DFT results

r2SCAN+rVV10 gives rhombohedral BaCeO3 in R-3c, rhombohedral a density of 6.36 g cm⁻³, an energy relative to competing phases of -33 meV per atom and an energy of cohesion of 6.50 eV per atom. Experiment gives BaCeO3 (perovskite type, Pnma) a density of 6.355 g/cm³ (X-ray cell volume).
r²SCAN predicts that the (110) face of D1a MoNi4 (spin polarization neglected) has an E_vac − E_F of 4.54 eV.
r2SCAN+U gives cubic Ba16MnSc7Mo8O48 in Fm-3m, cubic a net spin moment of 0.15 Bohr magnetons per atom.
the study of adsorption in BEEF-vdW (on RPBE's structures) gives the (0001) face of hexagonal Ti3V2Si3 in P6_3/mcm, hexagonal a standard deviation of the hydrogen adsorption energy over the BEEF-vdW ensemble of 0.09 eV, a BEEF-vdW uncertainty in the adsorption energy of OH of 0.29 eV and a σ_BEEF-vdW(ΔE_ads(H) − ΔE_ads(OH)) of 0.23 eV.
r2SCAN+rVV10 predicts that double perovskite LiLa2ReO6 has a heat of formation of -2.91 eV per atom.
r²SCAN predicts that cubic Sr6ZrO8 in Fm-3m, cubic has a heat of formation of -3.16 eV per atom.
DD-RSH-CAM with spin-orbit coupling predicts that tetragonal MgCd4Te5 in I-4m2, tetragonal has a theoretical excess of the smallest direct bandgap over the fundamental bandgap at the DD-RSH-CAM level of 0.00 eV.
r²SCAN predicts that monoclinic WO(SO4)2 in P2_1/c, monoclinic has a volume of 14.6 Å^3/atom. When it is measured, the volume is 13.77 Å³/atom (153 K, diffraction).
r²SCAN predicts that Sr2Nb2O7 in Cmc21 has a shear modulus of elasticity of 62 GPa and a modulus of elasticity of 155 GPa.
the study of a defect in HSE06 (with r2SCAN's lattice and size correction) gives the point defect V(Ti) in tetragonal Pb2ZrTiO6 in I4mm, tetragonal a depth of the defect donor level from the conduction band edge (HSE06 hybrid functional) of 2.88 eV, a HSE06 defect acceptor level above the VBM of 0.67 eV and a depth of the deepest CTL from the closest band edge (HSE06 hybrid functional) of 0.67 eV.
r²SCAN gives the (111) face of cubic Nb3Zn3N in Fd-3m, cubic (remark: on the Zn side of (111), with the saddle 0.67 eV below the gas) a r2SCAN E_act for surface dissociation of H2 (gas-phase initial state) of 0 eV.
r²SCAN gives the (101) face of tetragonal Bi2O2Se in I4/mmm, tetragonal an ionisation energy of 4.67 eV. As measured, Bi2O2Se (I4/mmm) has an ionisation energy of 5.1 eV (n-type, valence band level).
r²SCAN predicts that monoclinic Y4Ga2O9 in P2_1/c, monoclinic has a volume of 14.0 Å^3/atom.
r²SCAN predicts that the (010) face of monoclinic Ni13Ga9 in C2/m, monoclinic (spin polarization neglected) has a specific surface energy of 1.76 J m-2.
r²SCAN gives Ruddlesden-Popper Sr3Mn2O7 an equilibrium crystal shape (ECS) elongation of 1, a flatness of the equilibrium crystal habit of 1.72, a percentage of total facet area from the dominant form in the equilibrium morphology of 47 % and an E_form (5 nm NP) of -2.605 eV per atom.
r²SCAN predicts that the (10-12) face of hexagonal GaHf4N3 in P6_3/mmc, hexagonal has a specific surface energy of 2.17 J m-2.
HSE06, as a correction to r2SCAN+rVV10 gives the (100) surface of Ag2GeTe2Se in Cmc21 an ionisation potential at the HSE06 level of 5.16 eV and a HSE06 electron affinity of the most stable surface of 4.42 eV.
r²SCAN gives the (301) face of orthorhombic Zr2V3Si4 in Pnma, orthorhombic an E_vac − E_F of 4.03 eV.
r²SCAN gives SnSi2O6 in C2/c a shear modulus of elasticity of 66 GPa and a modulus of elasticity of 165 GPa.
r²SCAN predicts that the (100) surface of Ca16HfGe15N32 in I-4 (remark: perhaps lowered by a distortion) has a specific surface energy of 2.33 J m-2.
r2SCAN+rVV10 predicts that monoclinic La8P4S3 in C2/m, monoclinic has an equilibrium crystal shape (ECS) elongation of 1.01, a flatness of the equilibrium crystal habit of 1.002, a Wulff-shape surface energy Σγ_hkl A_hkl/ΣA_hkl of 0.82 J m-2, an E_form (5 nm NP) of -1.764 eV per atom and a Wadell sphericity of the Wulff polyhedron of 0.81.
phonons at Γ and the response to a field (r2SCAN+rVV10) gives Ag2ZnSiTe4 in I-4 (temperature: 300, carriers: electrons, doping: 19) an ε_s (AMSET input) of 11.1 and an effective polar phonon frequency in energy units of 21 meV.
r2SCAN+D4 gives monoclinic BiSe2 in C2/m, monoclinic a volume of 28.2 Å^3/atom.
the study of a defect (r2SCAN, against HSE06's band edges) predicts that the point defect Na(i) in orthorhombic Cd4SeS3 in Pmn2_1, orthorhombic has a ΔH_f of the defect at E_F = E_VBM + E_g/2 in its most favorable growth limit of -0.24 eV and an energy to form the interstitial from its elemental reservoir at a mid-gap Fermi level of -1.47 eV.
r²SCAN predicts that orthorhombic Sc2Ge in Pnma, orthorhombic has a net spin moment of 0.00 Bohr magnetons per atom.
r²SCAN predicts that the (116) face of tetragonal MnNi2 in I4_1/amd, tetragonal has an E_ad of H using r²SCAN of -0.68 eV, an energy of adsorption of CO (r²SCAN meta-GGA) of -1.876 eV and an atomic hydrogen adsorption energy minus CO adsorption energy from the r²SCAN meta-GGA of 1.20 eV.
r²SCAN predicts that kesterite-type Cu2ZnGeS4 has a shear modulus of elasticity of 38 GPa and a modulus of elasticity of 98 GPa.
r²SCAN gives tetragonal Zr12Sn3VO32 in I-42m, tetragonal a compression modulus of 225 GPa.
r²SCAN predicts that the (110) face of tetragonal Li2SrCoO4 in I-42m, tetragonal (remark: may be polar) has a specific surface energy of 1.04 J m-2.
r²SCAN predicts that CsPO2NH in R-3 has an equilibrium crystal shape (ECS) elongation of 1.02, a flatness of the equilibrium crystal habit of 1, a percentage of total facet area from the dominant form in the equilibrium morphology of 52 %, a Wulff-shape surface energy Σγ_hkl A_hkl/ΣA_hkl of 0.26 J m-2, an E_form (5 nm NP) of -1.648 eV per atom and a Wadell sphericity of the Wulff polyhedron of 0.922.
RPA, on RPBE's structures gives the (010) face of orthorhombic La2Pd4Cu3 in Cmce, orthorhombic (sites: 1) a CO adsorption energy (RPA) of -0.78 eV.
r²SCAN gives monoclinic Li9CaMg3 in C2/m, monoclinic a density of 0.96 g cm⁻³, an energy relative to competing phases of 37 meV per atom, an energy of cohesion of 1.65 eV per atom and a N(E_F) of 0.51 per eV per atom.